Computed values

Formula, Space group, Theory, Remark, Result, experiment
D88 Zr5Si3, -, OFR2, -, energy of formation -0.84 eV/atom, formation enthalpy = -613 kJ/mol
huntite-type yttrium aluminium borate, -, revPBE+D3, -, longitudinal speed of sound 9.14 km/s; transverse speed of sound 4.83 km/s; Debye temperature 759 K, "Debye temperature = 820 K (calorimetric, approximate value, from 1.5-25 K data, specific heat)"
AlB2-type thorium disilicide, -, r2SCAN-L, -, energy of formation -0.58 eV/atom, "formation enthalpy = -174.1 kJ/mol (hexagonal, 298 K)"
β-Ge3N4, P63/m, revPBE+D3, -, volume 12.5 Å³/atom, -
BaAl4Se7, Pc, rVV10, -, energy of formation -1.10 eV/atom, -
CaPtO3, Cmcm, PBE+D3, -, isotropic shear modulus 74.4 GPa; isotropic Young's modulus 193 GPa; isotropic Poisson's ratio 0.297; elastic constant C11 346 GPa; elastic constant C12 94.5 GPa; elastic constant C13 64.8 GPa, -
iron monoaluminide (FeAl), Pm-3m, r2SCAN-L, in its own antiferromagnetic order, net moment 0.00 μB/atom, -
CeRu4Sb12, Im-3, r2SCAN+rVV10, -, isotropic shear modulus 60.7 GPa; isotropic Young's modulus 153 GPa; isotropic Poisson's ratio 0.263; elastic constant C11 218 GPa; elastic constant C12 52.4 GPa; elastic constant C13 52.4 GPa, "C11 = 155 GPa (filled skutterudite, single crystal, 4.2 K, ultrasonic phase comparison)"
Cr5Ge3, I4/mcm, revPBE+D3, in its own antiferromagnetic order, net moment 0.00 μB/atom, -
SrGeO3, Pm-3m, optB86b-vdW, -, theoretical band gap 0.09 eV, band gap = 2.7 eV (cubic perovskite)
pyrite-type MnTe2, Pa-3, r²SCAN, -, volume 28.0 Å³/atom, volume = 27.89 Å³/atom (diffraction)
Eu9MgB20O41S2, P63/m, r2SCAN+D4, -, lattice constant a 8.249 Å; lattice constant c 24.958 Å, -
Pb2Nb2O3(SeO3)4, C2/c, revPBE+D3, D3 may have made this false, theoretical band gap 2.80 eV, Pb2Nb2O3(SeO3)4 (monoclinic): band gap = 3.15 eV
ZnTa2O6, P42/mnm, r2SCANh, -, volume 11.4 Å³/atom, ZnTa2O6 (Pbcn): volume = 11.32 Å³/atom (diffraction)
Zr5Sn3, P63/mcm, r2SCAN+rVV10, -, lattice constant a 8.496 Å; lattice constant c 5.773 Å, a = 8.461 Å (Mn5Si3 type)
YAlO3, Pnma, vdW-DF-cx, -, energy of formation -3.52 eV/atom, "formation enthalpy = -1813.4 kJ/mol (perovskite, 298 K)"